AlNiSc2 (space group P4/mmm) (keeping the Sc2NiIn lattice) was studied in HSE06, where its electronic density of states near the Fermi level (within about 0.2 eV) equals 0.438 states/eV per atom.
Within r2SCAN, Mg2ScSn (space group P4/mmm) ((001) biaxial strain, ε = -1.2%) is found to have an electronic density of states near the Fermi level (within about 0.2 eV) of 0.344 states/eV per atom, a ⟨v_F⟩ of 6.896 10⁵ m/s, an elastic strain energy of 2.969 meV/atom and a direction-averaged in-plane stress σ_ip (positive for tension) of -1.890 GPa.
rock-salt TaC (space group Fm-3m) (-1.6% biaxial strain in the (110) plane) was studied in optB86b-vdW, where its electronic density of states near the Fermi level (within about 0.2 eV) equals 0.308 states/eV per atom, its ⟨v_F⟩ equals 9.525 10⁵ m/s, its intraband plasma frequency ω_p (isotropic average) equals 8.321 eV and its ρ × λ (directional average) equals 6.912 10⁻¹⁶ Ω m². When unstrained TaC (Fm-3m) is measured, the plasma energy is 7.9 eV (fit to optical phase data).
Within HSE06, Au6PdZn (space group I4/mmm) (remark: doubtful) is found to have an electronic density of states near the Fermi level (within about 0.2 eV) of 0.278 states/eV per atom.
Within HSE06, BFe (space group P-6m2) ((11-20) biaxial strain, ε = +2.25%) is found to have an electronic density of states near the Fermi level (within about 0.2 eV) of 0.279 states/eV per atom, a ⟨v_F⟩ of 5.563 10⁵ m/s, an elastic strain energy of 16.90 meV/atom and a direction-averaged in-plane stress σ_ip (positive for tension) of 14.99 GPa.
Within HSE06, C2GeMo (space group P3m1) is found to have an electronic density of states near the Fermi level (within about 0.2 eV) of 0.295 states/eV per atom.
Within mBEEF, Ba2CuO3 (space group Immm) is found to have an electronic density of states near the Fermi level (within about 0.2 eV) of 0.119 states/eV per atom.
CdGa2Zr (space group P4/mmm) was studied in PBEsol, where its electronic density of states near the Fermi level (within about 0.2 eV) equals 0.298 states/eV per atom, its G_Hill equals 56.04 GPa, its E_Hill equals 142.7 GPa, its elastic stiffness coefficient c11 equals 168.9 GPa, its elastic stiffness coefficient c12 equals 75.59 GPa and its elastic stiffness coefficient c13 equals 66.97 GPa.
CNNb2Ta2 (space group P3m1) ((11-20) biaxial strain, ε = -1%) was studied in r²SCAN+SOC, where its electronic density of states near the Fermi level (within about 0.2 eV) equals 0.367 states/eV per atom, its elastic strain energy equals 4.425 meV/atom and its direction-averaged in-plane stress σ_ip (positive for tension) equals -5.322 GPa.
Au2Si5Sr2Zn (space group Amm2) (+1% [100] uniaxial strain) was studied in r²SCAN+SOC, where its electronic density of states near the Fermi level (within about 0.2 eV) equals 0.343 states/eV per atom, its elastic strain energy equals 0.406 meV/atom and its uniaxial stress (tension positive) equals 0.749 GPa.
V4Pt (space group R-3m) was studied in PBEsol, where its electronic density of states near the Fermi level (within about 0.2 eV) equals 1.014 states/eV per atom, its G_Hill equals 89.33 GPa, its E_Hill equals 237.2 GPa, its elastic stiffness coefficient c11 equals 337.2 GPa, its elastic stiffness coefficient c12 equals 197.3 GPa and its elastic stiffness coefficient c13 equals 158.1 GPa.
Within LDA+SOC, Ag7Pt (space group Fm-3m) is found to have an electronic density of states near the Fermi level (within about 0.2 eV) of 0.244 states/eV per atom.